Calculated properties

tellurium in P3121 by r²SCAN-L → average volume per atom 36.6 Å³/atom; vs measured: volume = 34.00 Å³/atom (diffraction)